First-principles data

In experiments on unstrained NbN (P63/mmc), the volume is 10.55 Å³/atom (diffraction).
Q: What does GGA-PBEsol give for δ′-NbN (P63/mmc) (-0.8% uniaxial strain along [1-100])?
A: The atomic volume is 10.6 Å3/atom.

Q: What does GGA-PBEsol give for Y2TaNbO8 (C2) (+1.5% uniaxial strain along [001]) (remark: without LO-TO splitting)?
A: The highest Γ-point phonon frequency is 796 cm-1.

Q: What does PBE+U give for O6Pb2ReV (C2/m, No. 12)?
A: The net magnetic moment μ is 0.20 μ_B/atom.

Task: estimate the r²SCAN result for HfO7Sr3Ti (I4mm, No. 107) ((001)-plane biaxial strain: +2.4%).
Answer: calculated lowest direct band-gap energy E_dir 2.512 eV

Task: estimate the rVV10 result for ScGeSbTe4 (R3m) (-1% biaxial strain in the (0001) plane).
Answer: atomic volume 31.1 Å3/atom

Q: What does rSCAN give for AgAuLi2Sn2 (P-6m2, No. 187) ((0001)-plane biaxial strain: -1%)?
A: The electronic density of states near the Fermi level (within about 0.2 eV) is 0.248 states/eV per atom.

Task: estimate the PET-OMAD-S+D3(BJ) (machine-learned potential) result for MgCdZn2Te4 (Pm).
Answer: atomic volume 29.6 Å3/atom

Q: What does GGA-PBEsol give for SrCaCu2O4 (P4/mmm) (+1% biaxial strain in the (001) plane)?
A: The electronic density of states near the Fermi level (within about 0.2 eV) is 0.184 states/eV per atom and the elastic strain energy is 2.761 meV per atom.

Task: estimate the GLLB-SC result for SSe2TeZn4 (Pmm2, No. 25) (uniaxial strain ∥ [100]: +1%).
Answer: CBM effective mass 0.14 mₑ

Task: estimate the GGA-PBEsol result for HfN2W (P3m1, No. 156) (remark: without LO-TO splitting).
Answer: highest Γ-point phonon frequency 680 cm-1

Task: estimate the HSE result for Hf2O6Zr (Immm, No. 71).
Answer: calculated lowest direct band-gap energy E_dir 5.190 eV

Task: estimate the WC result for GeSe4Sn3 (Imma, No. 74) (remark: doubtful: it includes the strain energy of another functional's geometry).
Answer: energy relative to the ordered P4/mmm structure 17.02 meV per atom